[r2SCAN+rVV10] Y6SiTe3S2 in No. 12: shear modulus = 47.5 GPa, Young's modulus E = 118 GPa, Poisson coefficient = 0.24, crystal density = 5.46 g cm⁻³, bulk modulus B = 75.8 GPa, elastic anisotropy index Aᵁ = 1.0
[r2SCAN+rVV10] C18H15FO in No. 7: shear modulus = 4.7 GPa, Young's modulus E = 12.6 GPa, Poisson coefficient = 0.33, crystal density = 1.38 g cm⁻³, bulk modulus B = 11.6 GPa, elastic anisotropy index Aᵁ = 2.7
[DFT (r2SCAN)] Sc5MgNi4 intermetallic in No. 123: shear modulus = 41.3 GPa, Young's modulus E = 107 GPa, Poisson coefficient = 0.29, crystal density = 4.66 g cm⁻³, bulk modulus B = 83.2 GPa, elastic anisotropy index Aᵁ = 0.34
[DFT (r2SCAN)] AlAsO4 (aluminium arsenate) in No. 20: shear modulus = 25.4 GPa, Young's modulus E = 48.8 GPa, Poisson coefficient = -0.04, crystal density = 3.03 g cm⁻³, bulk modulus B = 15.0 GPa, elastic anisotropy index Aᵁ = 1.3; vs experimental value: AlAsO4 (P3121): density 3.25 g/cm³; AlAsO4 (low-quartz type, P3121): bulk modulus 36 GPa (single crystal, single-crystal X-ray diffraction in diamond-anvil cell)
[DFT (r2SCAN)] Sr3ScTi2O9 (strontium scandium titanium oxide) in No. 164: shear modulus = 98.0 GPa, Young's modulus E = 245 GPa, Poisson coefficient = 0.25, crystal density = 4.83 g cm⁻³, bulk modulus B = 163 GPa, elastic anisotropy index Aᵁ = 0.07
[DFT (r2SCAN)] TiCoNiCu in Pmmm: shear modulus = 98.6 GPa, Young's modulus E = 255 GPa, Poisson coefficient = 0.29, crystal density = 8.21 g cm⁻³, bulk modulus B = 204 GPa, elastic anisotropy index Aᵁ = 0.69
[DFT (r2SCAN)] MgAu2 intermetallic in No. 139: shear modulus = 22.1 GPa, Young's modulus E = 62.0 GPa, Poisson coefficient = 0.40, crystal density = 13.2 g cm⁻³, bulk modulus B = 104 GPa, elastic anisotropy index Aᵁ = 13
[r2SCAN+rVV10] In3Se in R-3m: shear modulus = 19.9 GPa, Young's modulus E = 51.7 GPa, Poisson coefficient = 0.30, crystal density = 6.73 g cm⁻³, bulk modulus B = 42.5 GPa, elastic anisotropy index Aᵁ = 2.4
[DFT (r2SCAN)] Y5ZrP6 (yttrium zirconium phosphide) in No. 12: shear modulus = 69.9 GPa, Young's modulus E = 170 GPa, Poisson coefficient = 0.21, crystal density = 4.54 g cm⁻³, bulk modulus B = 98.4 GPa, elastic anisotropy index Aᵁ = 0.42
[r2SCAN+rVV10] PdSiSe3 in No. 12: shear modulus = 12.5 GPa, Young's modulus E = 32.4 GPa, Poisson coefficient = 0.29, crystal density = 5.17 g cm⁻³, bulk modulus B = 21.3 GPa, elastic anisotropy index Aᵁ = 4.9
[DFT (r2SCAN)] ScPd2Au in P4/mmm: shear modulus = 64.7 GPa, Young's modulus E = 171 GPa, Poisson coefficient = 0.32, crystal density = 11.6 g cm⁻³, bulk modulus B = 159 GPa, elastic anisotropy index Aᵁ = 0.44
[r2SCAN+rVV10] Mo3WTe6Se2 in No. 187: shear modulus = 31.7 GPa, Young's modulus E = 76.2 GPa, Poisson coefficient = 0.20, crystal density = 7.94 g cm⁻³, bulk modulus B = 34.9 GPa, elastic anisotropy index Aᵁ = 2.4
[DFT (r2SCAN)] ScNi6Ge4 (scandium nickel germanide) in No. 187: shear modulus = 57.0 GPa, Young's modulus E = 154 GPa, Poisson coefficient = 0.35, crystal density = 7.96 g cm⁻³, bulk modulus B = 169 GPa, elastic anisotropy index Aᵁ = 0.14
[DFT (r2SCAN)] Ti2In2N (titanium indium nitride) in No. 166: shear modulus = 57.6 GPa, Young's modulus E = 148 GPa, Poisson coefficient = 0.28, crystal density = 6.84 g cm⁻³, bulk modulus B = 111 GPa, elastic anisotropy index Aᵁ = 0.52
[DFT (r2SCAN)] Sm2Mn3Cu9P7 in P-6: shear modulus = 59.4 GPa, Young's modulus E = 152 GPa, Poisson coefficient = 0.28, crystal density = 6.91 g cm⁻³, bulk modulus B = 118 GPa, elastic anisotropy index Aᵁ = 0.06
[DFT (r2SCAN)] MgRh3In2 intermetallic in No. 164: shear modulus = 78.8 GPa, Young's modulus E = 203 GPa, Poisson coefficient = 0.29, crystal density = 9.81 g cm⁻³, bulk modulus B = 160 GPa, elastic anisotropy index Aᵁ = 0.23
[DFT (r2SCAN)] Ta5Mn4Ni in P4/mmm: shear modulus = 107 GPa, Young's modulus E = 280 GPa, Poisson coefficient = 0.31, crystal density = 13.9 g cm⁻³, bulk modulus B = 246 GPa, elastic anisotropy index Aᵁ = 0.19
[DFT (r2SCAN)] Sr2CaAu intermetallic in No. 63: shear modulus = 6.4 GPa, Young's modulus E = 17.5 GPa, Poisson coefficient = 0.35, crystal density = 4.44 g cm⁻³, bulk modulus B = 19.6 GPa, elastic anisotropy index Aᵁ = 2.6
[r2SCAN+rVV10] CuInSnSe4 (copper indium tin selenide) in No. 82: shear modulus = 19.2 GPa, Young's modulus E = 48.9 GPa, Poisson coefficient = 0.28, crystal density = 5.52 g cm⁻³, bulk modulus B = 36.5 GPa, elastic anisotropy index Aᵁ = 1.0; vs experimental value: CuInSnSe4 (tetragonal): density 5.58 g/cm³ (calculated from X-ray cell)
[DFT (r2SCAN)] ZnAl4O7 in C2/c: shear modulus = 51.4 GPa, Young's modulus E = 138 GPa, Poisson coefficient = 0.34, crystal density = 3.48 g cm⁻³, bulk modulus B = 141 GPa, elastic anisotropy index Aᵁ = 2.4
[DFT (r2SCAN)] CaPd3S4 in Pm-3n: shear modulus = 34.4 GPa, Young's modulus E = 93.2 GPa, Poisson coefficient = 0.35, crystal density = 5.48 g cm⁻³, bulk modulus B = 106 GPa, elastic anisotropy index Aᵁ = 0.35
[DFT (r2SCAN)] sillenite GaBi12O20: shear modulus = 28.7 GPa, Young's modulus E = 74.3 GPa, Poisson coefficient = 0.29, crystal density = 9.27 g cm⁻³, bulk modulus B = 59.9 GPa, elastic anisotropy index Aᵁ = 0.89
[DFT (r2SCAN)] La2FeCuC (lanthanum iron copper carbide) in No. 123: shear modulus = 38.2 GPa, Young's modulus E = 98.6 GPa, Poisson coefficient = 0.29, crystal density = 6.45 g cm⁻³, bulk modulus B = 78.5 GPa, elastic anisotropy index Aᵁ = 1.9
[DFT (r2SCAN)] SmRhIn in P-62m: shear modulus = 32.9 GPa, Young's modulus E = 89.1 GPa, Poisson coefficient = 0.36, crystal density = 9.35 g cm⁻³, bulk modulus B = 103 GPa, elastic anisotropy index Aᵁ = 0.40